Calculated properties

delafossite CuScO2 (R-3m) | WC | average volume per atom: 13 A^3/atom [experimental value: volume 12.75 Å³/atom (diffraction)]